First-principles data

HSE06+D3(BJ) predicts that MoCl₆ (space group P3̄1m) has a calculated electronic band gap of 1.82 eV.
PBEsol+U gives NiCdF₆ (space group R3̄) (-2% axial strain in the [0001] direction) a calculated electronic band gap of 1.94 eV.
MACE-MPA-0+D3(BJ) (machine-learned potential) gives Cs₂BaGe₂Te₄ (space group C2/m) a lowest zone-center optical phonon frequency (negative if imaginary) of 25.55 1/cm.
LAK gives N (space group Immm) (at 1.5 GPa) a calculated minimum direct band gap of 7.804 eV. When N2 (Pa-3) is measured, the optical gap is 8.5 eV (film, 6 K, VUV absorption).
DFT-HSE06 gives Y₃O₄At (space group P4/mmm) a mass density of 6.104 g/cc, an average nearest-neighbour interatomic distance of 2.386 Å, a length of lattice vector a of 3.949 Å, a c-axis length of 9.434 Å and a mean radius of the first coordination shell around the yttrium site of 2.280 Å.
SevenNet-0 (machine-learned potential) gives Ti₆C₅Se (space group C2/m) a lowest zone-center optical phonon frequency (negative if imaginary) of 142.2 1/cm.
DFT-r2SCAN predicts that BeLi₂GeSe₄ (space group Ama2) (remark: doubtful: it includes the strain energy of another functional's geometry) has a ΔHf of -0.79 eV atom⁻¹.
SevenNet-0 (machine-learned potential) predicts that CoFePdNi (space group P2/m) has a bulk modulus B of 135 GPa.
DFT-PBEsol gives Hf2AuAl (space group I4/mmm) a lowest zone-center optical phonon frequency (negative if imaginary) of 83.44 1/cm.
OFR2 gives Cr₃PtN (space group P4̄m2) a ΔHf of -0.44 eV atom⁻¹.
PBEsol+D3 gives LiLa₂AuO₂S₂ (space group P4̄m2) a bulk modulus B of 83 GPa.
DFT-r2SCAN predicts that Hf₂RhCu₃Al₂ (space group P3m1) has a length of lattice vector a of 4.185 Å, a c-axis length of 8.114 Å, a mass density of 9.504 g/cc and an average nearest-neighbour interatomic distance of 2.564 Å.
MACE-MPA-0 (machine-learned potential) gives Ba₂NiAg₃Si₂ (space group P3m1) (cell parameters taken from Ba₂NiCu₃Si₂) a bulk modulus B of 85 GPa.
DFT-PBEsol gives BeTiIrAl (space group F4̄3m) (remark: doubtful) a static dielectric constant κ of 50.2.
DFT-r2SCAN predicts that Pb₂Mg₂SSe₃ (space group P3m1) has a ΔHf of -0.95 eV atom⁻¹.
DFT-PBEsol predicts that Ba₆Cr₃O₁₄ (space group P3) has a volume per atom of 16.6 A^3/atom.
HSE06+D3 predicts that SnS₂ (space group P2₁/c) has a minimum first-shell distance around Sn of 2.393 Å and a longest Sn–neighbour distance in the first coordination sphere of 2.414 Å.
PET-MAD-S 1.6 (machine-learned potential) gives SnSi₅C₆ (space group P4̄m2) a volume per atom of 11.2 A^3/atom.
DFT-HSE06 gives Ca₂LaYGa₄Si₄ (space group C2/m) a mean density of states in a window of roughly ±0.4 eV centred on EF of 0.292 states/eV per atom.
rVV10 gives UGeS (space group P4/nmm) a volume per atom of 20.9 A^3/atom. In experiments on UGeS (P4/nmm), the volume is 20.11 Å³/atom (diffraction).
AM05 predicts that MgZnMo₂As₄ (space group P3̄m1) has a ΔHf of -0.20 eV atom⁻¹.
r²SCAN+rVV10 gives ZrVS₃Se (space group Pm) (under uniaxial strain of +1.5% in the [010] direction, other dimensions fixed) a mean density of states in a window of roughly ±0.2 eV centred on EF of 0.314 states/eV per atom, a spin polarization near EF of 81.72 % and a maximum spin magnetic moment on a single atom of 1.315 μB.
r²SCAN+SOC gives MnS₆F₂ (space group C2/m) (biaxially strained by -2.4% in the (010) plane) a maximum spin magnetic moment on a single atom of 4.538 μB and a max. abs. orbital moment on a single atom of 0.000 μB.
AM05 gives LaZrN₂ (space group R3̄m) a mean density of states in a window of roughly ±0.2 eV centred on EF of 0.272 states/eV per atom and a Fermi velocity averaged over the Fermi surface of 7.319 10⁵ m/s.